First-principles data

Formula; Space group; Case; Theory; Result; experimental value
Ag2SiO3 (silver metasilicate); #19; temperature: 300; r²SCAN; lattice thermal conductivity κL in the c direction at 300 K from the phonon BTE with the r2SCAN functional 1.17 W/m·K; -
wurtzite BeTe; P63mc; temperature: 300; r²SCAN; lattice thermal conductivity κL in the c direction at 300 K from the phonon BTE with the r2SCAN functional 58.06 W/m·K; -
In2 P4 Sn1 Zn1; #82; temperature: 300, grain: 1000; r2SCAN+rVV10; lattice thermal conductivity κL in the c direction at 300 K from the phonon BTE with the r2SCAN functional 38.63 W/m·K; -
Mg1 O3 Pt1; #148; temperature: 300; r²SCAN; lattice thermal conductivity κL in the c direction at 300 K from the phonon BTE with the r2SCAN functional 13.74 W/m·K; -
ThMgSbN; P4/nmm; temperature: 300; r²SCAN; lattice thermal conductivity κL in the c direction at 300 K from the phonon BTE with the r2SCAN functional 2.80 W/m·K; -
zinc blende GeSi; -; temperature: 300; r²SCAN; "lattice thermal conductivity κL in the c direction at 300 K from the phonon BTE with the r2SCAN functional 136.61 W/m·K; relative increase in r²SCAN κ_lat at T = 300 K on removing phonon-isotope scattering 50.8 %"; -
Cs2RbSrSiS4Br; P21/c; temperature: 300; r²SCAN; lattice thermal conductivity κL in the c direction at 300 K from the phonon BTE with the r2SCAN functional 0.32 W/m·K; -
AgAuAs2Te2; Cc; temperature: 300; r2SCAN+rVV10; lattice thermal conductivity κL in the c direction at 300 K from the phonon BTE with the r2SCAN functional 1.97 W/m·K; -
fluorite cerium dioxide; -; temperature: 300; r²SCAN; "lattice thermal conductivity κL in the c direction at 300 K from the phonon BTE with the r2SCAN functional 13.96 W/m·K; relative increase in r²SCAN κ_lat at T = 300 K on removing phonon-isotope scattering 0.2 %"; thermal conductivity 12 W/(m K) (ceramic, 300 K)
Al2 Cd1 Te4; #25; temperature: 300; r2SCAN+rVV10; lattice thermal conductivity κL in the c direction at 300 K from the phonon BTE with the r2SCAN functional 1.79 W/m·K; -
I3 Nb1 Te1; #13; temperature: 300; r2SCAN+rVV10; lattice thermal conductivity κL in the c direction at 300 K from the phonon BTE with the r2SCAN functional 1.22 W/m·K; -
La1 O6 Sb1 Si1; #182; temperature: 300; r²SCAN; lattice thermal conductivity κL in the c direction at 300 K from the phonon BTE with the r2SCAN functional 10.28 W/m·K; -
LiAlO2 (lithium aluminum oxide); #122; temperature: 300; r²SCAN; lattice thermal conductivity κL in the c direction at 300 K from the phonon BTE with the r2SCAN functional 37.56 W/m·K; LiAlO2 (P41212): thermal conductivity 13.5 W/(m K) (300 K, experimental value quoted from Ortiz et al.)
Hf1 O4 Sn1; #65; temperature: 300; r²SCAN; lattice thermal conductivity κL in the c direction at 300 K from the phonon BTE with the r2SCAN functional 46.50 W/m·K; -
Be3 Ge1 N5 P1; #1; temperature: 300; r²SCAN; lattice thermal conductivity κL in the c direction at 300 K from the phonon BTE with the r2SCAN functional 69.18 W/m·K; -
orthorhombic MgGeN2; Pna21; temperature: 300; r²SCAN; "lattice thermal conductivity κL in the c direction at 300 K from the phonon BTE with the r2SCAN functional 67.65 W/m·K; relative increase in r²SCAN κ_lat at T = 300 K on removing phonon-isotope scattering 10.4 %"; -
Mg1 O6 W2; #136; temperature: 300; r²SCAN; lattice thermal conductivity κL in the c direction at 300 K from the phonon BTE with the r2SCAN functional 8.45 W/m·K; -
C6 La2 Sr1; #14; temperature: 300; r²SCAN; lattice thermal conductivity κL in the c direction at 300 K from the phonon BTE with the r2SCAN functional 3.46 W/m·K; -
Be3 Ge1 P2 S2; #115; temperature: 300; r²SCAN; lattice thermal conductivity κL in the c direction at 300 K from the phonon BTE with the r2SCAN functional 26.89 W/m·K; -
cubic lutetia; -; temperature: 300; r²SCAN; lattice thermal conductivity κL in the c direction at 300 K from the phonon BTE with the r2SCAN functional 13.79 W/m·K; thermal conductivity 12.6 W/(m K) (single crystal, undoped)
Be1 Te2 Zn1; #122; temperature: 300; r2SCAN+rVV10; lattice thermal conductivity κL in the c direction at 300 K from the phonon BTE with the r2SCAN functional 15.91 W/m·K; -
As1 Cd2 Sb1; #29; temperature: 300; r2SCAN+rVV10; lattice thermal conductivity κL in the c direction at 300 K from the phonon BTE with the r2SCAN functional 1.11 W/m·K; -
zinc blende germanium carbide; -; temperature: 300; r²SCAN; "lattice thermal conductivity κL in the c direction at 300 K from the phonon BTE with the r2SCAN functional 287.06 W/m·K; relative increase in r²SCAN κ_lat at T = 300 K on removing phonon-isotope scattering 308.1 %"; -
TiNiGe half-Heusler; -; temperature: 300, grain: 20; r2SCAN+rVV10; lattice thermal conductivity κL in the c direction at 300 K from the phonon BTE with the r2SCAN functional 26.83 W/m·K; -
Cu2 Ra1 Sn1 Te4; #152; temperature: 300; r2SCAN+rVV10; lattice thermal conductivity κL in the c direction at 300 K from the phonon BTE with the r2SCAN functional 0.82 W/m·K; -
Al3 Ga1 O11 Pb1 Pt2; #186; temperature: 300; r²SCAN; lattice thermal conductivity κL in the c direction at 300 K from the phonon BTE with the r2SCAN functional 4.51 W/m·K; -
Fe1 Sn1 W1; #216; temperature: 300; r²SCAN; lattice thermal conductivity κL in the c direction at 300 K from the phonon BTE with the r2SCAN functional 21.04 W/m·K; -
F1 Mg1 O2 Y1; #160; temperature: 300; r²SCAN; lattice thermal conductivity κL in the c direction at 300 K from the phonon BTE with the r2SCAN functional 13.64 W/m·K; -
Ga1 Sb1 Te3 Zn3; #25; temperature: 300, grain: 50; r2SCAN+rVV10; "lattice thermal conductivity κL in the c direction at 300 K from the phonon BTE with the r2SCAN functional 12.13 W/m·K; κ_lat of a polycrystal with 50 nm grains normalised to the single-crystal value (vdW-corrected r2SCAN, T = 300 K) 31 %"; -
K5 Li1 Na2 Si8; #4; temperature: 300; r²SCAN; lattice thermal conductivity κL in the c direction at 300 K from the phonon BTE with the r2SCAN functional 0.49 W/m·K; -
B4 Ba1 La2 O12 Th1; #2; temperature: 300; r²SCAN; lattice thermal conductivity κL in the c direction at 300 K from the phonon BTE with the r2SCAN functional 2.15 W/m·K; -
GaVO4 (gallium vanadate); #2; temperature: 300; r²SCAN; lattice thermal conductivity κL in the c direction at 300 K from the phonon BTE with the r2SCAN functional 4.00 W/m·K; -